B2 HfRu in Pm-3m
functional: DFT (PBEsol)
theoretical energy gap: 0.0 eV

I in I4/mmm
functional: vdW-DF3-opt1
theoretical energy gap: 0.0 eV
measured: I (Cmce): band gap 1.35 eV (electrical and photoconductivity measurements)

CuAg5 in Cmmm, #65
functional: DFT (PBEsol)
E_form: 0.1 eV per atom

CePdIn2 in Cmcm
functional: SevenNet-l3i5 (machine-learned potential)
E_form: -0.6 eV per atom

β-SnSe, +1.5% isotropic strain within the (001) plane
functional: r²SCAN+rVV10
unit-cell parameter a: 4.311 Å
c-axis length: 4.189 Å
ρ_calc: 6.074 g/cc
mean distance to the closest neighbouring atom: 2.706 Å
shortest Se–neighbor distance in the first coordination shell: 2.706 Å
maximum first-shell Se–neighbour separation r_max: 3.014 Å
measured: unstrained SnSe (Pnma): density 6.18 g/cm³ (theoretical (fully dense) density)

Te in Pm-3m, #221, P = 1.5 GPa
functional: r²SCAN-L
theoretical energy gap: 0.0 eV
measured: Te (P3221) at ambient pressure: band gap 0.33 eV

AgCuHgGeSe4 in C2, #5
functional: r2SCAN meta-GGA
theoretical energy gap: 0.0 eV

ordered Hf0.6Ti0.4Se1.8Te0.2 in P3m1, #156, ε_[11-20] = -4.5%, uniaxial
functional: OFR2
remark: doubtful: the average over energy may be far from the value at the Fermi level itself, and can even change the other way
average DOS within approximately ±0.4 eV of the Fermi level: 0.235 states/eV per atom

CSe2 in Pa-3, at 6 GPa
functional: mBJ
conduction-band effective mass: 1.39 m_0

Mg2FeH6 in Fm-3m, #225
functional: SCAN
reflectance at 589 nm: 15.66 %
refractive index at a wavelength of 589 nm: 2.310
absorption index k at 589 nm: 0.000
refractive index at a wavelength of 193 nm: 2.723
absorption index k at 193 nm: 1.490

ReRu2Sb in I4/mmm
functional: DFT (PBEsol)
remark: doubtful: a label or description may not fit the structure that was computed
unit-cell parameter a: 4.727 Å
c-axis length: 5.474 Å

LiCa2RuO6 in I4/m, #87, ε_[110] = +1.6%, uniaxial
functional: r²SCAN+D3(BJ)-ATM
average DOS within approximately ±0.2 eV of the Fermi level: 0.319 states/eV per atom
spin polarization near EF: 98.11 %
maximum atom-resolved spin moment: 0.628 μB

SrCu2GeS4 in P3221, #154, ε_[11-20] = +4.5%, uniaxial
functional: r2SCAN meta-GGA
average volume per atom: 21 Å³/atom
measured: unstrained SrCu2GeS4 (P32): volume 20.81 Å³/atom (diffraction)

Pt3In in I4/mmm, #139
functional: HSE03
theoretical energy gap: 0.0 eV
measured: Pt3In (Cu3Au type, Pm-3m): band gap 0 eV (a metal, no gap)

ordered Ba0.75Sr0.25NiO2 in Imm2, #44, ε_[001] = -1%, uniaxial
functional: r2SCAN meta-GGA
maximum first-shell O–neighbour separation r_max: 1.887 Å
average transverse strain: 0.337 %

B2 CaO
functional: rSCAN
reciprocal of the direction-averaged inverse hole effective mass: 0.749 m_0

SrYF5 in C2/c, #15
functional: r2SCAN meta-GGA
theoretical minimum vertical band gap: 8.019 eV

CaMn2NbO6 in P1
functional: DFT (PBEsol)
compression modulus: 130 GPa

LaSc4Ga5 in P4/mmm, #123
functional: PET-OMAD-S (machine-learned potential)
stiffness matrix element C44: 64.55 GPa
Voigt-Reuss-Hill Poisson ratio ν_VRH: 0.318

BaIrAlO6 in P-31m
functional: LAK
theoretical energy gap: 0.0 eV

Pb2SeS3 in Cmmm
functional: PET-MAD-S 1.6 (machine-learned potential)
average volume per atom: 25 Å³/atom

ordered CsCaP0.5As0.5 in P4mm, #99
functional: MACE-MPA-0 (machine-learned potential)
average volume per atom: 35 Å³/atom

RbCrSe2 in R-3m, #166, ↑↓↑↓ spin order
functional: DFT-LDA
magnetization M: 0.0 Bohr magnetons per atom

BaNiCl6 in R-3m, #166, P = 1 GPa
functional: DFT (PBEsol)
average volume per atom: 23 Å³/atom